| Compound | Space group | Case | Method | Remark | Result | experiment |
|---|---|---|---|---|---|---|
| Ba₂PtSi (010) | Amm2, no. 38 | 7.5 Å film | SG4 | - | electronic DOS in a window of about ±0.2 eV centered on the Fermi energy 0.954 states/eV per atom | - |
| cubic BaZrO₃ | Pm3̄m, no. 221 | point defect Si_{O}, 4.17% Si | r2SCAN meta-GGA | - | total spin moment per cell 2 Bohr magnetons | - |
| PtCo₃ | Fmmm, no. 69 | - | EAM (force field) | - | stiffness matrix element C44 89.54 GPa; VRH Poisson's ratio 0.373; polycrystalline longitudinal elastic wave velocity vl 4.536 km s⁻¹; vt (polycrystal) 2.041 km s⁻¹; Debye temperature from elastic wave velocities 300.4 K | - |
| V₆Mo₂Mn (001) | C2/m, no. 12 | 18.9 Å film | GGA-PBEsol | - | work function 3.6 eV | - |
| AuCu₃Sn₂Bi₂ (112̄0) | P3m1, no. 156 | 8.6 Å film | r2SCAN meta-GGA | - | electronic DOS in a window of about ±0.2 eV centered on the Fermi energy 0.417 states/eV per atom | - |
| α-Ti | P6₃/mmc, no. 194 | - | r2SCAN+SOC | - | electronic DOS in a window of about ±0.4 eV centered on the Fermi energy 1.170 states/eV per atom | - |
| SeS₇ | P1, no. 1 | - | HSE06+D3(BJ) | - | effective mass of electrons 0.70 m₀ | - |
| AgZnPS₄ (100) | I4̄, no. 82 | 8.5 Å film | r2SCAN meta-GGA | - | surface energy σ 0.3 J/m2 | - |
| layered LiNbO₂ | - | - | HISS | - | calculated widest DOS gap near the Fermi level EF 2.699 eV; calculated energy gap between occupied and unoccupied states 2.699 eV | - |
| ScNbB3 | Cmcm | (001) surface, 9.3 Å film | r2SCAN meta-GGA | - | electronic DOS in a window of about ±0.2 eV centered on the Fermi energy 0.345 states/eV per atom | - |
| Fe₃B (010) | Pnma, no. 62 | 13.0 Å film | r2SCAN meta-GGA | doubtful | surface energy σ 3.0 J/m2 | - |
| ZrAu₂Al₂ | - | (100)-oriented slab, about 8 Å thick, with In for the outermost Al | GGA-PBEsol | doubtful: the cells may differ in a second way, such as a distortion that only some of them made, so their differences needn't come from the stated change | first-neighbor distance from a substitutional site to the film's host atoms 2.735 Å | - |
| Hf2TiN | Immm | - | HSE12s | - | calculated energy gap 0.0 eV | - |
| MoMn2Al | P4/mmm | (110) surface, 8.3 Å film | PET-OMat-S (machine-learned potential) | - | surface energy σ 2.2 J/m2 | - |
| AuZn | P2₁3, no. 198 | - | GGA-PBEsol | - | mean atomic volume 16 Å³ per atom | AuZn (Pm-3m): volume 15.58 Å³/atom (diffraction) |
| SrRuGe3 | I4mm | (100) surface, 13.3 Å film | WC | doubtful: it includes the strain energy of another functional's geometry | surface energy σ 1.0 J/m2 | - |